Calculated properties

Crystal	Symmetry	System	Functional	Remark	Result	measured
La2 Mn3 Si4 Zn1	P-4m2, no. 115	spin-polarized, FM	DFT (PBEsol)	-	cell length a 4.037 Å; unit cell dimension c 10.42 Å; density 6.064 g cm⁻³; mean nearest-neighbor separation 2.556 Å	-
Ti3MoAl2	P-3m1	-	DFT (r2SCAN)	-	cell length a 4.478 Å; unit cell dimension c 5.512 Å; density 5.092 g cm⁻³; mean nearest-neighbor separation 2.692 Å; distance from titanium to the closest atom in its first coordination shell 2.659 Å; maximum first-shell bond length around titanium 3.237 Å	-
Mn4As3	C2/m	-	DFT (PBEsol)	not the ground state	cell length a 12.31 Å; b-axis lattice constant 3.491 Å; unit cell dimension c 9.248 Å; density 7.691 g cm⁻³; mean nearest-neighbor separation 2.420 Å; angle between the a and c axes of the conventional cell 105.0 °	-
bcc Fe	Im-3m	-	DFT (PBEsol)	-	cell length a 2.785 Å; density 8.590 g cm⁻³; mean nearest-neighbor separation 2.412 Å; distance from iron to the closest atom in its first coordination shell 2.412 Å; maximum first-shell bond length around iron 2.412 Å	a = 2.866 Å (α), density 7870 kg/m³ (at STP)
CoPd2PtTe6	R-3	at 0.5 GPa	DFT (r2SCAN)	-	cell length a 6.937 Å; unit cell dimension c 16.62 Å; density 8.864 g cm⁻³; mean nearest-neighbor separation 2.614 Å; distance from cobalt to the closest atom in its first coordination shell 2.567 Å; maximum first-shell bond length around cobalt 2.567 Å	-
Cu4 Ge1 Zn1	P-1, no. 2	-	DFT (r2SCAN)	-	cell length a 2.686 Å; b-axis lattice constant 4.489 Å; unit cell dimension c 6.789 Å; density 8.670 g cm⁻³; mean nearest-neighbor separation 2.566 Å	-
Bi1 Cu1 O2	P21/m, no. 11	-	DFT (PBEsol)	-	cell length a 6.036 Å; b-axis lattice constant 3.585 Å; unit cell dimension c 6.578 Å; density 7.962 g cm⁻³; mean nearest-neighbor separation 1.910 Å; angle between the a and c axes of the conventional cell 116.8 °	-
Se3 Sn4 Te1	Cmmm, no. 65	-1.2% (010) biaxial strain	DFT (r2SCAN)	-	cell length a 8.532 Å; b-axis lattice constant 12.23 Å; unit cell dimension c 4.266 Å; density 6.260 g cm⁻³; mean nearest-neighbor separation 2.995 Å; distance from selenium to the closest atom in its first coordination shell 2.948 Å	-
I5 Li1 Na4	R-3m, no. 166	-1% (11-20) biaxial strain	hybrid DFT (HSE06)	-	cell length a 4.486 Å; unit cell dimension c 55.10 Å; density 3.768 g cm⁻³; mean nearest-neighbor separation 3.146 Å; distance from sodium to the closest atom in its first coordination shell 3.195 Å; maximum first-shell bond length around sodium 3.229 Å	-
CdCN2	R-3m	-0.8% biaxial strain in the (0001) plane	hybrid DFT (HSE06)	-	cell length a 3.549 Å; unit cell dimension c 14.60 Å; density 4.769 g cm⁻³; mean nearest-neighbor separation 1.513 Å; distance from nitrogen to the closest atom in its first coordination shell 1.225 Å; maximum first-shell bond length around nitrogen 1.225 Å	unstrained CdCN2 (R-3m): a = 3.532, c = 14.555 Å (diffraction)
Sb3 Sn1	R-3m, no. 166	-	DFT (r2SCAN)	-	cell length a 8.616 Å; unit cell dimension c 11.45 Å; density 6.549 g cm⁻³; mean nearest-neighbor separation 2.902 Å	-
Pd3 Pt1 Se6 Te2	P1, no. 1	-	DFT (r2SCAN)	-	cell length a 6.395 Å; b-axis lattice constant 6.411 Å; unit cell dimension c 7.655 Å; density 7.910 g cm⁻³; mean nearest-neighbor separation 2.553 Å	-
C6 Cr1 Nb1 Ta4	P2/m, no. 10	-	DFT (r2SCAN)	-	cell length a 5.420 Å; b-axis lattice constant 3.143 Å; unit cell dimension c 7.675 Å; density 11.95 g cm⁻³; mean nearest-neighbor separation 2.186 Å; angle between the a and c axes of the conventional cell 90.00 °	-
Mn2Fe2PtNi3	C2/m	-	DFT (PBEsol)	-	cell length a 8.821 Å; b-axis lattice constant 5.072 Å; unit cell dimension c 5.068 Å; density 10.59 g cm⁻³; mean nearest-neighbor separation 2.534 Å; angle between the a and c axes of the conventional cell 124.9 °	-
As1 In4 Sb3	I222, no. 23	-	DFT (PBEsol)	-	cell length a 3.148 Å; b-axis lattice constant 8.089 Å; unit cell dimension c 16.11 Å; density 7.282 g cm⁻³; mean nearest-neighbor separation 2.890 Å	-
Ge1 Ru2 Si1	P-3m1, no. 164	-	DFT (r2SCAN)	-	cell length a 4.188 Å; unit cell dimension c 10.30 Å; density 9.646 g cm⁻³; mean nearest-neighbor separation 2.514 Å	-
Co7 Cu1 Ni2	P3m1, no. 156	ε_[0001] = -1.2%, uniaxial	DFT (r2SCAN)	-	cell length a 2.479 Å; unit cell dimension c 20.05 Å; density 9.236 g cm⁻³; mean nearest-neighbor separation 2.434 Å; distance from nickel to the closest atom in its first coordination shell 2.453 Å; maximum first-shell bond length around nickel 2.479 Å	-
C1 Cl1 F3	Cmc21, no. 36	-	HSE06+D3	doubtful: two programs disagree under rVV10	cell length a 7.277 Å; b-axis lattice constant 9.699 Å; unit cell dimension c 4.783 Å; distance from carbon to the closest atom in its first coordination shell 1.333 Å; maximum first-shell bond length around carbon 1.334 Å	-
C16 F8 I2	P21/c, no. 14	at 2 gigapascals	r2SCAN+D3(BJ)	-	cell length a 11.77 Å; b-axis lattice constant 4.847 Å; unit cell dimension c 13.36 Å; density 2.861 g cm⁻³; mean nearest-neighbor separation 1.376 Å; distance from carbon to the closest atom in its first coordination shell 1.217 Å	C16 F8 I2 (P21/c): a = 11.826, b = 5.078, c = 14.472 Å (single crystal, 123 K, single-crystal X-ray diffraction, on the paper's own axes)
ZnIrF6	R-3	-	DFT (r2SCAN)	-	cell length a 4.987 Å; unit cell dimension c 13.85 Å; density 6.206 g cm⁻³; mean nearest-neighbor separation 1.963 Å	-
Lu2WMo	P4mm	-	DFT (r2SCAN)	-	cell length a 3.281 Å; unit cell dimension c 8.011 Å; density 12.13 g cm⁻³; mean nearest-neighbor separation 2.841 Å; distance from lutetium to the closest atom in its first coordination shell 2.985 Å; maximum first-shell bond length around lutetium 3.683 Å	-
In4 Li3 Mg1	P-4m2, no. 115	-	DFT (r2SCAN)	-	cell length a 5.152 Å; unit cell dimension c 6.363 Å; density 4.959 g cm⁻³; mean nearest-neighbor separation 3.020 Å	-
TaNi6Ga	P4/mmm	-	DFT (r2SCAN)	-	cell length a 3.601 Å; unit cell dimension c 7.118 Å; density 10.85 g cm⁻³; mean nearest-neighbor separation 2.522 Å	-
Al1 As2 In3 P2	P3m1, no. 156	-	DFT (r2SCAN)	-	cell length a 4.156 Å; unit cell dimension c 13.72 Å; density 4.716 g cm⁻³; mean nearest-neighbor separation 2.532 Å	-